When Ga3SbN2As2 (space group Pm) is calculated with MACE-MPA-0 (machine-learned potential), the volume is 20 Å³/atom.

We ran PBEsol on SnSb2O6 (space group C2/c) (-0.8% biaxial strain in the (001) plane) and found that its volume is 13 Å³/atom.

When PdO2F2 (space group P-1) is calculated with SevenNet-0+D3(BJ) (machine-learned potential), the volume is 12 Å³/atom.

We ran revM06 on rock-salt YN (-1.6% biaxial strain in the (110) plane) and found that its volume is 14 Å³/atom. Experimentally, unstrained YN (Fm-3m) has a volume of 14.50 Å³/atom (diffraction).

We ran r2SCAN on Fe2Pr2O3Se2 (space group I4/mmm) (-3% biaxial strain in the (001) plane) and found that its volume is 16 Å³/atom.

When NiAg8 (space group I4/mmm) (-1.5% biaxial strain in the (001) plane) is calculated with EAM (force field), the volume is 16 Å³/atom.

When SnGa4Sb2Se (space group I-42m) is calculated with MACE-MPA-0 (machine-learned potential), the volume is 29 Å³/atom.

We ran rVV10 on C4H5N3O5 (space group P-1) (+0.75% biaxial strain in the (001) plane) and found that its volume is 10 Å³/atom. Experiment gives unstrained C4H5N3O5 (P-1) a volume of 9.84 Å³/atom (170 K, diffraction).